DFT results

Crystal	Symmetry	Theory	V/N [Å³ per atom]	experiment
monoclinic ordered Sn$_{0.5}$Si$_{0.5}$O$_2$	No. 7	DFT-PBEsol	17	-
monoclinic W$_6$C$_5$	No. 12	PET-OMat-S (machine-learned potential)	11	-
open-framework Si (Si24)	Cmcm	DFT-PBEsol	22	Si (Fd-3m): volume 20.02 Å³/atom (298 K, diffraction)
SnS2	Fd-3m	DFT (r2SCAN)	24	-
TiTaRu4Al2	R-3m	PET-OMAD-S (machine-learned potential)	14	-
In2GaAs2Sb	Cm	DFT (r2SCAN)	29	-
monoclinic HfVTe$_4$	No. 10	rev-vdW-DF2	27	-
orthorhombic ordered In$_{0.5}$Ga$_{0.5}$P	No. 31	PET-OMAD-S (machine-learned potential)	23	-